Simulation summary

HSE06 hybrid DFT gives HfTiNi₂Si₂ [#160] (-1.5% (0001) biaxial strain, out-of-plane dimension fixed) a computed lowest direct band-gap energy E_dir of 1.532 eV, a directionally averaged hole effective mass (harmonic mean) of 0.692 m₀ and an average in-plane normal stress (+ tensile, − compressive) of -6.670 GPa. SCAN+rVV10 predicts that Pb₂HgS₂Br₂ [#12] has a computed lowest direct band-gap energy E_dir of 2.448 eV. When unstrained AgGaTe2 (chalcopyrite, I-42d) is measured, the band gap is 1.32 eV (direct). HSE06 hybrid DFT gives AgGaTe₂ [#122] ((001) biaxial strain, ε = +0.5%) a computed lowest direct band-gap energy E_dir of 1.175 eV, a directionally averaged hole effective mass (harmonic mean) of 0.210 m₀, a total energy per atom referenced to zero strain of 0.218 meV per atom and an average in-plane normal stress (+ tensile, − compressive) of 0.245 GPa. HISS predicts that Lu₂CCl₂ [#164] (same cell size and shape as Sc₂CCl₂) has a computed lowest direct band-gap energy E_dir of 1.853 eV and a directionally averaged hole effective mass (harmonic mean) of 0.891 m₀. DFT-LDA predicts that YBrClI [#2] (-1% uniaxial strain parallel to [010]) has a computed lowest direct band-gap energy E_dir of 2.399 eV. When C4H10N2O4 (P212121) is measured, the optical gap is 5.1 eV (single crystal, UV-vis absorbance and diffuse reflectance edge). DD-RSH-CAM predicts that C4H10N2O4 [P212121] has a computed lowest direct band-gap energy E_dir of 9.787 eV. evGW0@r2SCAN predicts that Zn₃SSe₂ [#156] has a computed lowest direct band-gap energy E_dir of 2.833 eV. When YTaO4 (C2/c) is measured, the optical gap is 5.0 eV (single crystal, absorption edge from Tauc plots of polarized transmittance). HSE06 hybrid DFT predicts that YTaO4 [Cmc21] has a computed lowest direct band-gap energy E_dir of 5.303 eV. HSE06 hybrid DFT predicts that CsHSb₂MoO₉ [#14] (remark: doubtful: the cell isn't fully relaxed) has a computed lowest direct band-gap energy E_dir of 4.072 eV, a GH of 15.62 GPa, a Young's modulus (Voigt–Reuss–Hill average) of 40.23 GPa, a Voigt-Reuss-Hill Poisson ratio ν_VRH of 0.288, an aggregate compressional wave velocity VP of 3.443 km s⁻¹ and a polycrystalline shear wave velocity of 1.879 km s⁻¹. HSE06@PBE gives ordered W₀.₇₅Mo₀.₂₅O₃ [#47] a computed lowest direct band-gap energy E_dir of 1.973 eV. r2SCAN meta-GGA gives PbSnSe₂ [#11] (same cell size and shape as PbSnS₂) a computed lowest direct band-gap energy E_dir of 0.373 eV. r2SCAN meta-GGA predicts that YInF₆ [#148] has a computed lowest direct band-gap energy E_dir of 6.832 eV. PBEsol+D3(BJ) gives Sb₂Si₃S₉ [#176] a computed lowest direct band-gap energy E_dir of 1.852 eV. rVV10 predicts that C₂₆H₂₀N₂O₄Se₄ [#15] has a computed lowest direct band-gap energy E_dir of 1.104 eV. GW (G₀W₀@HSE06) gives GeC [#194] (-3.6% uniaxial strain parallel to [0001]) a computed lowest direct band-gap energy E_dir of 0.883 eV. mBJ predicts that ordered Cd₀.₇₅Hg₀.₂₅S [#38] has a computed lowest direct band-gap energy E_dir of 2.050 eV. Measurements on BaLi2GeS4 (I-42m) find a band gap of 3.66 eV (powder). HSE06 hybrid DFT predicts that BaLi₂GeS₄ [#121] has a computed lowest direct band-gap energy E_dir of 3.283 eV and a directionally averaged hole effective mass (harmonic mean) of 0.931 m₀. HSE06+D3(BJ) gives C₁₁H₁₅CuCl₂N₂O₂ [#1] a computed lowest direct band-gap energy E_dir of 1.531 eV and a directionally averaged hole effective mass (harmonic mean) of 3.507 m₀. N12-SX gives ordered Cd₀.₆Hg₀.₄Se [#44] a computed lowest direct band-gap energy E_dir of 0.742 eV. HSE06 hybrid DFT predicts that FePb₂C₆P₆ [#147] has a computed lowest direct band-gap energy E_dir of 1.792 eV. TASK predicts that RbCl3 [R-3m] (on the lattice of KCl3) has a computed lowest direct band-gap energy E_dir of 3.633 eV. MS2 gives NaLaTi₂O₆ [#123] a computed lowest direct band-gap energy E_dir of 2.593 eV. PBE0 predicts that HgAlInSe2Te2 [C2] has a computed lowest direct band-gap energy E_dir of 2.234 eV. evGW0@r2SCAN predicts that CaIn₂As₂ [#194] has a computed lowest direct band-gap energy E_dir of 0.612 eV.